| compound | space group | case | method | remark | result | measured |
|---|---|---|---|---|---|---|
| 1T-HfSe2 | P-3m1 | biaxial ε∥ = -3.6%, (0001) plane | DFT (LDA) | - | energy relative to the unstrained cell 27.50 meV/atom; mean in-plane stress, positive in tension -5.273 GPa | - |
| Cd3GeN | Pm-3m | - | PET-MAD-S 1.6 (machine-learned potential) | without LO-TO splitting | highest zone-center phonon 416 cm⁻¹ | - |
| YTaN2O | Pmc21 | - | evGW@r²SCAN | - | calculated band gap 2.6 eV | YTaN2O (alloy, Pnma): band gap = 2.1 eV (diffuse reflectance) |
| VWPt6 | P-6m2 | - | DFT (r2SCAN) | - | density of states within about 0.2 eV of the Fermi level 0.566 states/eV per atom | - |
| TaNbMo8 | Cmmm | biaxial ε∥ = +2%, (001) plane | DFT (r2SCAN) | - | lattice constant a 4.581 Å; lattice constant b 16.26 Å; lattice constant c 4.406 Å; density 10.54 g/cm³; mean distance to the nearest neighbour 2.712 Å; shortest distance from Nb to its first shell of neighbours 2.776 Å | - |
| Ni2InAuSn2 | P-4m2 | - | hybrid DFT (HSE06) | - | formation energy -0.2 eV per atom | - |
| KNa2As | Fm-3m | - | PET-OMat-S (machine-learned potential) | without LO-TO splitting | highest zone-center phonon 153 cm⁻¹ | - |
| CoGe2Al6 | P-62m | - | WC | - | density of states within about 0.2 eV of the Fermi level 0.218 states/eV per atom | - |
| AgAuCdSiS4 | I-4 | - | MACE-MPA-0 (machine-learned potential) | - | formation energy -0.4 eV per atom | - |
| Cs2LiIrCl6 | Fm-3m | - | SG4 | doubtful | hole mass (harmonic mean over directions) 2.426 m_e | - |
| MgInAlTe4 | I-4 | ε_[100] = -2%, uniaxial | DFT-PBEsol | without LO-TO splitting | highest zone-center phonon 323 cm⁻¹ | - |
| SrAuIn | P-1 | - | DFT (r2SCAN) | - | volume 27 Å³ per atom | - |
| In3P2As | Cm | - | DFT-PBEsol | - | volume 26 Å³ per atom | - |
| SrMgS4 | I222 | - | hybrid DFT (HSE06) | - | calculated smallest direct gap 3.382 eV | - |
| CsZnAs | C2/m | - | DFT-PBEsol | - | formation energy -0.4 eV per atom | - |
| SrLaAgAl | F-43m | - | MACE-MPA-0 (machine-learned potential) | - | formation energy -0.2 eV per atom | - |
| MgHg4Se4Te | I-4m2 | +3.6% biaxial strain in the (001) plane | PET-OMat-S (machine-learned potential) | - | energy relative to the unstrained cell 8.884 meV/atom; mean in-plane stress, positive in tension 1.238 GPa | - |
| Sr2NCl | R-3m | - | HSE06+BSE | - | binding energy of the lowest direct exciton 0.535 eV; energy of the lowest bright exciton 2.421 eV | - |
| CaB2SiO6 | R-3 | biaxial ε∥ = +2%, (11-20) plane | RS-DDH | - | calculated smallest direct gap 9.484 eV | - |
| CaZnSi | Cmcm | - | DFT-PBEsol | - | volume 20 Å³ per atom | - |
| La4PdAg3 | P4/mmm | - | MS2 | - | density of states within about 0.2 eV of the Fermi level 1.058 states/eV per atom | - |
| Cu3Al3SiSe8 | P-4 | - | PET-OMAD-S (machine-learned potential) | - | volume 22 Å³ per atom | - |
| Zr6WPt | I4/mmm | at 1.5 gigapascals | hybrid DFT (HSE06) | - | calculated band gap 0.0 eV | - |
| Pt2InGa | P4/mmm | - | r²SCAN+SOC | - | volume 16 Å³ per atom | - |
| YSc2AlN4 | Cmmm | biaxial ε∥ = +3.6%, (010) plane | rSCAN | - | volume 12 Å³ per atom | - |
| Mo4WRu | P4/mmm | cell parameters taken from Ta4WRu | DFT-PBEsol | - | resistivity times mean free path, ρλ (along c) 16.63 10⁻¹⁶ Ω m² | - |
| BaSi2 | P6/mmm | biaxial ε∥ = -2%, (11-20) plane | DFT-PBEsol | without LO-TO splitting | highest zone-center phonon 443 cm⁻¹ | BaSi2 (orthorhombic, Pnma): highest zone-centre phonon = 486 cm⁻¹ (film, Raman microscopy) |
| TiMo3 | Fm-3m | - | PBEsol+SOC | - | density of states within about 0.2 eV of the Fermi level 0.770 states/eV per atom; mean Fermi velocity 5.725 10⁵ m/s | - |
| Ni2B | I4/mcm | at 1.5 gigapascals | hybrid DFT (HSE06) | - | volume 8 Å³ per atom | Ni2B (I4/mcm) at ambient pressure: volume = 8.82 Å³/atom (diffraction) |
| SiGe | P63mc | +1% biaxial strain in the (10-10) plane, other dimensions held | DFT (LDA) | - | calculated smallest direct gap 0.743 eV | - |
| Li2MgCdSb2 | P-4m2 | - | DFT-PBEsol | - | formation energy -0.5 eV per atom | - |
| Mo3IrRhAl3 | P3m1 | - | PET-OMAD-S (machine-learned potential) | without LO-TO splitting | highest zone-center phonon 371 cm⁻¹ | - |